Computed values

Calculations on Ba3AuSn3 [C2/m] with r2SCAN yield a V/N of 36.2 A^3/atom.
With r2SCAN, we obtain for Nd6IrO12 [R-3] a V/N of 15.2 A^3/atom.
Calculations on triclinic AlN7O2Si5Sr [P1] with r2SCAN yield a V/N of 12.2 A^3/atom.
With r²SCAN+rVV10, we obtain for LiBaLaSe3 [Cmcm] a V/N of 28.5 A^3/atom.
With r2SCAN, we obtain for tetragonal CrMo4V5 [P4/mmm] a V/N of 14.0 A^3/atom.
Calculations on SrRh4As12 [Im-3] with r2SCAN yield a V/N of 18.7 A^3/atom.
Calculations on rhombohedral BiNa2O6Pa [R3] with r2SCAN yield a V/N of 14.0 A^3/atom.
With r²SCAN+rVV10, we obtain for triclinic C11H15N3O3 [P-1] a V/N of 8.8 A^3/atom.
With r2SCAN, we obtain for La2NiSn4 [Amm2] a V/N of 26.4 A^3/atom.
Calculations on orthorhombic Co2Ni5Pd [Pbam] with r2SCAN yield a V/N of 11.3 A^3/atom.
Measurements on CdEuPd (Pnma) find a volume of 23.61 Å³/atom (diffraction). Calculations on orthorhombic CdEuPd [Pnma] with r2SCAN yield a V/N of 23.3 A^3/atom.
Experiment gives IK3O (Pm-3m) a volume of 29.49 Å³/atom (diffraction). With r²SCAN+rVV10, we obtain for cubic IK3O [Pm-3m] a V/N of 28.9 A^3/atom.
Calculations on orthorhombic BaNa3Sb3Sr2 [Amm2] with r²SCAN+rVV10 yield a V/N of 32.6 A^3/atom.
With r2SCAN, we obtain for orthorhombic Cu3Pd3Pt2 [Immm] a V/N of 13.8 A^3/atom.
Calculations on tetragonal B2Mo3 [P4/mbm] with r2SCAN yield a V/N of 11.4 A^3/atom.
With r²SCAN+rVV10, we obtain for monoclinic BaCl6Rb2Sr [P21/c] a V/N of 34.4 A^3/atom.